[GGA-PBEsol] rhombohedral Zn2HfSiO6 (R3, no. 146): cell volume per atom = 10.1 Å³ per atom
[MACE-MPA-0 (machine-learned potential)] trigonal Nb2CN (P-3m1, no. 164): cell volume per atom = 11.1 Å³ per atom
[GGA-PBEsol] tetragonal ScAg5As (P4/mmm, no. 123), +2% biaxial strain in the (001) plane: cell volume per atom = 18.8 Å³ per atom
[HSEsol] cubic LiZrCoSi (F-43m, no. 216): cell volume per atom = 12.6 Å³ per atom
[r²SCAN] tetragonal Ir2AgZn5 (I4/mmm, no. 139), -0.5% uniaxial strain along [100]: cell volume per atom = 14.0 Å³ per atom
[rigid-ion Morse (force field)] orthorhombic perovskite barium titanium oxide (remark: doubtful): cell volume per atom = 12.8 Å³ per atom; vs experiment: volume = 12.87 Å³/atom (diffraction)
[HSE] tetragonal Fe4Co5 (I4/mmm, no. 139): cell volume per atom = 11.8 Å³ per atom
[r²SCAN] hexagonal Ca2PdCuP2 (P-6m2, no. 187), +2% biaxial strain in the (0001) plane: cell volume per atom = 19.8 Å³ per atom
[rev-vdW-DF2] GaSb3S3Te3 (Pm), -1.5% uniaxial strain along [010]: cell volume per atom = 27.4 Å³ per atom
[HSE06+D3] monoclinic C22H16N2 (P21/c, no. 14), at 0.5 GPa: cell volume per atom = 9.7 Å³ per atom; vs experiment: C22H16N2 (P21/c) at ambient pressure: volume = 10.29 Å³/atom (120 K, diffraction)
[PET-MAD-S 1.6 (machine-learned potential)] Cd2Zn2Se3Te (C2), -1% biaxial strain in the (001) plane: cell volume per atom = 26.8 Å³ per atom
[SevenNet-0 (machine-learned potential)] orthorhombic Ca4N2Se (Cmcm, no. 63): cell volume per atom = 20.1 Å³ per atom
[GGA-PBEsol] La2RuFeSi4 (Amm2): cell volume per atom = 18.1 Å³ per atom
[r²SCAN] orthorhombic Mg3MoN4 (Pmn21, no. 31): cell volume per atom = 12.8 Å³ per atom
[rev-vdW-DF2] NiGeOS (P4/nmm): cell volume per atom = 17.3 Å³ per atom
[PET-OMAD-S (machine-learned potential)] TaNbRu2Cu4 (Pmm2), -2% uniaxial strain along [001]: cell volume per atom = 13.4 Å³ per atom
[HSE06+D3] SbAlCl6 (C2/m), -1% biaxial strain in the (010) plane: cell volume per atom = 31.9 Å³ per atom
[GGA-PBEsol] tetragonal VRh8 (I4/mmm, no. 139), at 3 GPa: cell volume per atom = 13.3 Å³ per atom
[r²SCAN] double perovskite NaLa2TaO6, +2.4% biaxial strain in the (100) plane: cell volume per atom = 14.3 Å³ per atom
[SevenNet-l3i5+D3(BJ) (machine-learned potential)] rhombohedral C4F6 (R-3m, no. 166): cell volume per atom = 13.0 Å³ per atom
[vdW-DF3-opt2] rhombohedral ordered Hf0.2Ti0.8C (R-3m, no. 166): cell volume per atom = 10.5 Å³ per atom
[GGA-PBEsol] NbSi5C6 (P-4m2): cell volume per atom = 11.0 Å³ per atom
[GGA-PBEsol] orthorhombic Ag2AuCu5 (Amm2, no. 38): cell volume per atom = 13.4 Å³ per atom
[GGA-PBEsol] orthorhombic V11Ir (Immm, no. 71): cell volume per atom = 12.9 Å³ per atom
[HSE] tetragonal Sc2AgCu2 (I4/mmm, no. 139): cell volume per atom = 17.3 Å³ per atom
[PET-OMat-S (machine-learned potential)] tetragonal ScPt5In2 (I4/mmm, no. 139): cell volume per atom = 17.1 Å³ per atom
[GGA-PBEsol] MgSiSe3 (C2/c): cell volume per atom = 23.3 Å³ per atom
[MACE-MPA-0 (machine-learned potential)] La2Ni4P3 (I-4m2): cell volume per atom = 16.5 Å³ per atom
[GGA-PBEsol] monoclinic ordered Ag2Sn0.5Ge0.5SeTe2 (Cm, no. 8): cell volume per atom = 29.4 Å³ per atom
[GGA-PBEsol] Rh3PtCu4 (P2/m), at 8 GPa: cell volume per atom = 12.4 Å³ per atom
[r2SCAN+D3(BJ)] triclinic C28H12F4N4O2S2 (P-1, no. 2), at 4 GPa: cell volume per atom = 9.3 Å³ per atom; vs experiment: C28H12F4N4O2S2 (P-1) at ambient pressure: volume = 11.58 Å³/atom (298 K, diffraction)
[GGA-PBEsol] tetragonal Ru2CuAl2Ga (I4/mmm, no. 139): cell volume per atom = 13.2 Å³ per atom